* VTi3N4 [Pm-3m, cubic]: LDA (remark: doubtful) E_form -1.99 eV/atom
* AuRh4Ti3 [R-3m, rhombohedral], V_Rh^0 center (14-fold site), 32-atom supercell, referenced to the pure elements: PBEsol defect formation enthalpy ΔHf 2.12 eV
* PtGeTe [Pca21, orthorhombic], V_Te^0 center, 24-atom supercell, referenced to the pure elements: r2SCAN defect formation enthalpy ΔHf 2.11 eV
* CaAsSe3 [P1, triclinic], Sr_Ca center (next to 7 Se), dopant: Sr, 16.7%: HSE06 computed largest gap near EF 1.940 eV, computed gap between the highest occupied and lowest unoccupied levels 1.940 eV
* AlY6Sb2 [P-62m, hexagonal], (10-10) facet, 7.1 Å slab: PBEsol DOS within ~0.2 eV of EF 1.636 states/eV per atom
* chalcopyrite AgInS2 [I-42d], Lu substituting for Ag, 25% Lu: B1WC computed largest gap near EF 0.421 eV, computed gap between the highest occupied and lowest unoccupied levels 0.000 eV, maximum local spin moment 0.000 μB [lab value: undoped AgInS2 (I-42d): band gap = 1.87 eV (300 K)]
* Ag2Te2Se [P-1, triclinic], H_i^0 center, periodic cell with 30 atoms: PBEsol maximum atomic displacement in the host lattice 1.417 angstrom
* Pb3Zr5 [P63/mcm, hexagonal]: r2SCAN DOS within ~0.4 eV of EF 0.643 states/eV per atom
* Ni2CoSi3 [P21/m, monoclinic]: PET-OMat-S (machine-learned potential) E_form -0.46 eV/atom
* CoNi2Zn [I4/mmm], (100) surface, 3.5 Å film: HSE06 (remark: doubtful: it includes the strain energy of another functional's geometry) surface energy per unit area 1.50 J/m^2
* ZnZr2Y [P4mm, tetragonal]: HSE06 computed E_gap 0.00 eV
* CaMg3 [P63/mmc]: HISS computed E_gap 0.00 eV